Calculated properties

Task: estimate the r²SCAN result for Hf2LiN3 (Cmcm).
Answer: formation energy from the elements -1.66 eV atom⁻¹

Q: What does HSE06 give for In3Hg2Ag3Se8 (P-4)?
A: The calculated E_g^dir is 0.61 eV and the calculated band gap with SOC is 0.54 eV.

Task: estimate the r2SCAN+rVV10 result for Zr3Hf2N4 (C2/m).
Answer: rigidity modulus 121 GPa and modulus of elasticity 309 GPa

Experimentally, K2AgAs (C2221) has a volume of 29.86 Å³/atom (diffraction).
Q: What does r²SCAN give for K2AgAs (Cmcm)?
A: The atomic volume is 29.7 Å³/atom.

Task: estimate the the study of a defect (r2SCAN, against HSE06's band edges) result for Co_Ge in K2NiF4-type dicalcium germanate (I4/mmm).
Answer: defect formation enthalpy at mid-gap E_F under the growth conditions most favourable to the defect -0.69 eV

Q: What does r2SCAN+rVV10 give for BaC2O2N4·3H2O (P21/c)?
A: The rigidity modulus is 12 GPa and the modulus of elasticity is 32 GPa.

Q: What does r²SCAN give for the (100) surface plane of CaMgSi (calcium magnesium silicide) (Pnma)?
A: The surface formation energy is 0.91 J m-2.

Task: estimate the r2SCAN+rVV10 result for the (21-30) surface plane of CdK6O4 (P63mc).
Answer: surface formation energy 0.45 J m-2

Task: estimate the r²SCAN result for Al4Np (Imma).
Answer: rigidity modulus 58 GPa and modulus of elasticity 140 GPa

Task: estimate the HSE06 result for VMg5O6 (C2/m).
Answer: atomic volume 9.4 Å³/atom

Task: estimate the r²SCAN result for Mg7OsBe8Si16P32 (P1).
Answer: net magnetization 0.00 μ_B/atom

Q: What does r²SCAN give for the (111) surface plane of SrB6 (strontium boride) (Pm-3m)?
A: The O adsorption energy (r2SCAN) is -1.581 eV.